[DFT (r2SCAN)] ZrSc2Y (C2/m): 4d orbital population per Y atom (occupied states) = 2.2, E_F-referenced center of mass of the occupied Y 4d partial DOS = -1.04 eV, 3d orbital population per Sc atom (occupied states) = 1.7, E_F-referenced center of mass of the occupied Sc 3d partial DOS = -0.94 eV, 4d orbital population per Zr atom (occupied states) = 3.3, E_F-referenced center of mass of the occupied Zr 4d partial DOS = -1.17 eV
[DFT (r2SCAN)] Pt2AcLiGe2 (P-3m1): Drude plasma frequency = 5.17 eV, RMS Fermi velocity = 6.04 ×10⁵ m/s, product of electrical resistivity ρ and carrier mean free path λ = 12.7 ×10⁻¹⁶ Ω m², smallest intraband plasma frequency = 2.26 eV, maximum plasma frequency = 6.13 eV, resistivity–mean free path product along the best axis = 9.48 ×10⁻¹⁶ Ω m²
[DFT (r2SCAN)] AuPt2Rh (P4/mmm): volume magnetization μ_0M = 0.36 T, spin polarization of the density of states at the Fermi level = -11 %
[r2SCAN+U] Ce2I3Br2 (C2/m): average net Bader charge per Ce atom = 1.76 e, average net Bader charge per I atom = -0.69 e, average net Bader charge per Br atom = -0.73 e
[r2SCAN shifted to the HSE06 gap] CaZnAs (C2/m): refractive index n (λ → ∞) = 3.35, high-frequency dielectric constant = 11.2, n(589 nm) = 4.35, long-wavelength Δn = 0.199, birefringence (λ = 589 nm) = 0.721, threshold energy for direct absorption of 1 per micrometer = 1.42 eV
[r2SCAN+rVV10] cubic PtK2Br6 (Fm-3m): shear modulus of elasticity = 9.7 GPa, Young's modulus of elasticity = 25.1 GPa, Poisson's ratio = 0.29, mass density = 4.67 g/cm³, bulk modulus (K) = 20.0 GPa, universal anisotropy index (5G_V/G_R + K_V/K_R − 6) = 0.49 [measured: density = 4.66 g/cm³ (297 K), bulk modulus = 15.2 GPa (Brillouin scattering / ultrasonics)]
[r2SCAN+rVV10] C12H8N4Nd2O14 (C2/c): hole effective mass at 4° from the c axis = 2.4 m_e, effective mass of holes in the b direction = 4.3 m_e, hole effective mass m_h* at 4° from the (100) normal = 12 m_e
[r2SCAN+rVV10] Hg3Br5F (P-1): 5d orbital population per Hg atom (occupied states) = 9.9, normalized first moment of the occupied Hg 5d projected density of states about the VBM = -5.60 eV, 4p orbital population per Br atom (occupied states) = 5.5, normalized first moment of the occupied Br 4p projected density of states about the VBM = -1.48 eV, 2p orbital population per F atom (occupied states) = 5.7, normalized first moment of the occupied F 2p projected density of states about the VBM = -3.19 eV